rVV10 predicts that Co4AlIn2Ge in #47 (remark: doubtful: it includes the strain energy of another functional's geometry) has a formation energy referenced to the Pmmm phases of Co4Al3Ge and Co4In3Ge of 88.14 meV atom⁻¹. r2SCAN meta-GGA gives Nb2Pd3 in #71 (+1.5% axial strain in the [010] direction) an average DOS within approximately ±0.2 eV of the Fermi level of 0.696 states/eV per atom, an elastic strain energy of 1.809 meV atom⁻¹ and a σ (uniaxial, tension positive) of 2.376 GPa. PET-OMat-S (machine-learned potential) gives LaPd4Zn in #65 a shear modulus (VRH average) of 42.48 GPa, a VRH Young's modulus of 113.5 GPa, a Hill-averaged Poisson ratio of 0.336, a longitudinal wave speed cL in a polycrystal of 4.275 km/s, a polycrystalline transverse sound velocity of 2.125 km/s and a Debye temperature from elastic wave velocities of 268.3 K. DFT-LDA predicts that AlTi in #67 has an average DOS within approximately ±0.2 eV of the Fermi level of 0.890 states/eV per atom and a Fermi-surface average of vF of 2.722 10⁵ m/s. HSE06 hybrid DFT gives Mg3BeS4 in #166 a computed bandgap of 3.18 eV. SevenNet-0 (machine-learned potential) gives Sc4O2SbTe in #187 a c44 of 46.60 GPa, a Hill-averaged Poisson ratio of 0.347, a longitudinal wave speed cL in a polycrystal of 4.972 km/s, a polycrystalline transverse sound velocity of 2.409 km/s and a Debye temperature from elastic wave velocities of 311.7 K. r2SCAN+D3(BJ) predicts that TiHf3SSe7 in #156 has a lowest Γ-point phonon frequency excluding acoustic modes (imaginary reported as negative) of 15.32 cm^-1. HISS gives K2TeS2 in #36 a volume per atom of 29.9 Å^3/atom. HSE06 hybrid DFT predicts that cubic double perovskite Sr2AlTaO6 has a volume per atom of 11.8 Å^3/atom. EAM (force field) gives TaTiW8 in P-1 a volume per atom of 16.2 Å^3/atom. PBEsol+D4 predicts that zinc-blende CdS in #216 has a Γ-point frequency of the computational cell's topmost phonon branch of 292.8 cm^-1. DFT (PBEsol) predicts that Sr2GeSe4 in #11 has a volume per atom of 27.5 Å^3/atom. In the lab, Sr2GeSe4 (Ama2) shows a volume of 28.70 Å³/atom (diffraction).